With r²SCAN+D3(BJ), we obtain for t-zirconium(IV) oxide a min. optical phonon freq. at Γ (imag. as negative) of 114.2 cm-1, a one-third of the trace of the high-frequency dielectric tensor of 5.086, a n_avg (long-wavelength limit, mean over directions) of 2.255 and an extraordinary minus ordinary refractive index of -0.124. As measured, ZrO2 (P42/nmc) has an electronic permittivity of 4.9 (tetragonal, average over directions). As measured, ZrO2 (baddeleyite, P21/c) has a size of the birefringence of 0.07 (greatest minus least index). As measured, ZrO2 (tetragonal, P42/nmc) has a refractive index of 2.05 (film, visible region, approximate).

Calculations on tetragonal LaNiZnGe2 (space group I-4m2) with r2SCAN meta-GGA yield a 300 K lattice-scattering resistivity in the basal plane of 24.57 μΩ·cm, a phonon-induced electrical resistivity in the c direction at 300 K of 32.27 μΩ·cm, an electron-phonon coupling constant λ of 0.343 and a mean free path of electrons at 300 K of 8.244 nm.

Calculations on orthorhombic RuIrGe2 (space group Pmc21) with DFT (PBEsol) (remark: without LO-TO splitting) yield a highest Γ-point phonon frequency of 283 cm-1.

With DFT (PBEsol), we obtain for orthorhombic Al2NP (space group Pmn21) (pressure: 6 GPa) a mean atomic volume of 13.9 Å^3/atom.

With DFT (PBEsol), we obtain for monoclinic ordered Ga0.25Al0.75N (space group C2/m) (pressure: 4 GPa) a mean atomic volume of 8.4 Å^3/atom.

With PBEsol+U, we obtain for rhombohedral Ti3C (space group R-3c) (cell parameters taken from Ti3O) an average DOS within approximately ±0.2 eV of the Fermi level of 0.569 states/eV per atom.

With DFT (PBEsol), we obtain for orthorhombic PbSi3CGe3 (space group Pmm2) a formation enthalpy of 0.29 eV per atom.

With DFT-LDA, we obtain for rhombohedral Cs2SnHgI6 (space group R-3) a formation enthalpy of -1.20 eV per atom.

Calculations on tetragonal Cd2ZnSe3 (space group I-4m2) (pressure: 1.5 GPa) with PBEsol+D3(BJ) yield a theoretical E_gap of 0.62 eV. In the lab, Cd2ZnSe3 (alloy, P63mc) at ambient pressure shows a band gap of 1.99 eV (295 K, photoluminescence).

Calculations on Y6Al2C (space group Fm-3m) with SCAN+rVV10 (remark: doubtful: the average over energy may be far from the value at the Fermi level itself, and can even change the other way) yield an average DOS within approximately ±0.2 eV of the Fermi level of 0.670 states/eV per atom.

Calculations on rhombohedral ZnBi2TiO6 (space group R3) with SevenNet-0 (machine-learned potential) yield a bulk modulus of 79 GPa.

Calculations on orthorhombic zinc tin trioxide (ZnSnO3) (space group Pnma) with r2SCAN meta-GGA yield a one-third of the trace of the high-frequency dielectric tensor of 4.474 and a n_avg (long-wavelength limit, mean over directions) of 2.115.

With AM05, we obtain for trigonal LaAuZnP2 (space group P3m1) a mean atomic volume of 20.2 Å^3/atom.

With HSE03+SOC, we obtain for monoclinic Sc4Se3STe2 (space group C2) (+2% (010) biaxial strain, out-of-plane dimension fixed) a theoretical E_gap of 1.36 eV.

With r²SCAN+D3(BJ), we obtain for AuO2F6 (space group P-1) (at 1 GPa) a min. optical phonon freq. at Γ (imag. as negative) of 95.52 cm-1.

Calculations on rhombohedral Bi2Ga2STe5 (space group R3m) with r²SCAN+rVV10 yield a mean atomic volume of 29.6 Å^3/atom.